DFT results

Q: What does HISS give for Sn2TiO4 (P42/mbc, no. 135)?
A: The calculated widest gap near the Fermi level is 2.287 eV and the calculated gap between filled and empty levels is 2.287 eV.
As measured, it has a band gap of 1.5 eV (powder, surface photovoltage spectroscopy).

Task: estimate the HISS result for a two-dimensional crystal of CrPS3Te.
Answer: calculated widest gap near the Fermi level 2.379 eV, calculated gap between filled and empty levels 2.379 eV and largest spin moment on one atom 3.052 μB